SbOBr [P4/nmm] by DFT-PBEsol => volumetric mass density 5.990 g/cm³, mean distance to the closest neighbouring atom 2.533 Å, lattice constant a 3.793 Å, cell parameter along the c axis 8.387 Å, ⟨dNN⟩ (Sb site, 4-fold coordination) 2.253 Å
Zr3STe3Se2 [P1] by HISS (remark: doubtful) => computed band gap Eg 0.6 eV
TaPO5 [P4/nmm], under 20 GPa pressure by DFT-r2SCAN => lattice constant a 6.261 Å, cell parameter along the c axis 3.844 Å, volumetric mass density 6.434 g/cm³, mean distance to the closest neighbouring atom 1.593 Å, min. O–1NN distance 1.506 Å, d_max from O to its first coordination shell 1.812 Å
stannite Cu2CdGeS4 by DFT (LDA) => cell volume per atom 19 A^3/atom [lab value: Cu2CdGeS4 (Pmn21): volume 19.85 Å³/atom (diffraction)]
SrSn5 [P6/mmm] by mBEEF => DOS near EF (about ±0.2 eV) 0.468 states/eV per atom
CuAu-ordered InCuS2 by DFT-HSE06 => computed band gap Eg 1.2 eV [lab value: InCuS2 (chalcopyrite, I-42d): band gap 1.55 eV (direct)]
Ti2Ta5W [C2] by DFT-PBEsol => bulk modulus 190 GPa
MgBePb2P2As2 [P1] by DFT-PBEsol => bulk modulus 56 GPa
Rb3KI4 [Cmmm], -1% biaxial strain in the (001) plane by SCAN+rVV10 => computed band gap Eg 4.4 eV
Mg2AgInSe4 [I-42m], +0.75% (100) biaxial strain by DFT-r2SCAN (remark: without LO-TO splitting) => ω_max(Γ) 278 cm-1
Lu3BiO3 [C2/m] by DFT-r2SCAN => cell volume per atom 18 A^3/atom
β-MoO3 [P21/c] by DFT-HSE06 => computed band gap Eg 3.0 eV [lab value: MoO3 (Pnma): optical gap 3.1 eV (commercial sample, approximate, optical absorption edge)]
WTi2Al [P42/mmc] by PET-OMAD-S (machine-learned potential) => bulk modulus 148 GPa
BaSrAsBr [R3m] by DFT-HSE06 => cell volume per atom 36 A^3/atom
TaAg [P4/mmm] by r2SCAN+rVV10 => cell volume per atom 17 A^3/atom
MgZnSe2 [Pmn21] by DFT (LDA) => hole eff. mass (directional harmonic avg.) 0.346 m_e, mixing enthalpy with respect to P42/mnm MgSe and P42/mnm ZnSe 17.61 meV/atom